First-principles data

When cubic ZrO2 in Fm-3m is calculated with PET-OMat-S (machine-learned potential), the volume per atom is 11.2 Å3/atom. When ZrO2 (Fm-3m) is measured, the volume is 10.99 Å³/atom (diffraction).
We ran HSEsol on GeSbS3 in No. 148 (with the lattice vectors of GeSbSe3) and found that its calculated direct gap Eg,dir is 0.984 eV.
When Pb2HfTiO6 in No. 8 is calculated with LDA+U, the electron band mass is 0.37 m0.
We ran HSE06 on Hf4GaSi in No. 97 and found that its electronic DOS in a window of about ±0.2 eV centered on the Fermi energy is 0.438 states/eV per atom.